At the DFT (r2SCAN) level, M'-LuTaO4 (space group P2/c) shows an average volume per atom of 12 A^3/atom. As measured, LuTaO4 (P2/c) has a volume of 11.92 Å³/atom (diffraction).
According to HSEsol, Cs2PbF6 (space group P-62m) has an average volume per atom of 17 A^3/atom.
According to DFT (r2SCAN), Mn3Fe5Co8 (space group P4/mmm) has an average volume per atom of 12 A^3/atom.
According to DFT (PBE), LiBaTe2 (space group P4/nmm) has an average volume per atom of 32 A^3/atom.
According to r2SCAN+D4, GeCl2F2 (space group P-43m) has an average volume per atom of 26 A^3/atom.
At the DFT (PBE) level, LuTa2O5N (space group C2) shows an average volume per atom of 12 A^3/atom.
At the DFT (r2SCAN) level, Ti6Al7 (space group R-3m) shows an average volume per atom of 16 A^3/atom.
At the DFT (r2SCAN) level, NaCuFe2O4 (space group Pc) shows an average volume per atom of 12 A^3/atom.
At the r2SCAN+rVV10 level, Sr3SnSe4 (space group Cmc2_1) shows an average volume per atom of 30 A^3/atom.
According to DFT (PBE), rhombohedral LaMnO3 has an average volume per atom of 12 A^3/atom. Measurements on it find a volume of 11.80 Å³/atom (diffraction).
At the r2SCAN+rVV10 level, Cs4Sn3I2Br10 (space group Cm) (non-spin-polarized) shows an average volume per atom of 38 A^3/atom.
At the DFT (r2SCAN) level, Li2ScTl (space group R-3m) shows an average volume per atom of 20 A^3/atom.
According to r2SCAN+rVV10, Hg3SCl2 (space group P-1) has an average volume per atom of 26 A^3/atom.
At the DFT (PBE) level, YPt2Al (space group Fm-3m) shows an average volume per atom of 18 A^3/atom.
At the hybrid DFT (HSE06) level, LiGaSi2N4 (space group Cmc2_1) shows an average volume per atom of 10 A^3/atom.
At the DFT (r2SCAN) level, BaPt2Zn3 (space group P6/mmm) (no spin) shows an average volume per atom of 20 A^3/atom.
At the DFT (r2SCAN) level, ZnMn2S4 (space group Fd-3m) shows an average volume per atom of 18 A^3/atom.
According to DFT (r2SCAN), Li2PtF6 (space group P4_2/mnm) has an average volume per atom of 11 A^3/atom. Measurements on Li2PtF6 (P42/mnm) find a volume of 10.93 Å³/atom (150 K, diffraction).
According to r2SCAN+rVV10, ordered BiBr0.5Cl0.5 (space group C2/m) has an average volume per atom of 33 A^3/atom.
According to DFT (r2SCAN), Sc3Rh5In2 (space group R-3m) has an average volume per atom of 16 A^3/atom.
At the DFT (r2SCAN) level, ThMnCuGe2 (space group P42/mmc) shows an average volume per atom of 18 A^3/atom.
At the DFT (r2SCAN) level, TlYI4 (space group P-1) shows an average volume per atom of 44 A^3/atom.
According to DFT (r2SCAN), CsRb2Rh (space group Fm-3m) has an average volume per atom of 37 A^3/atom.
According to DFT (r2SCAN), CsPt3Pb (space group Cmcm) (non-spin-polarized) has an average volume per atom of 28 A^3/atom.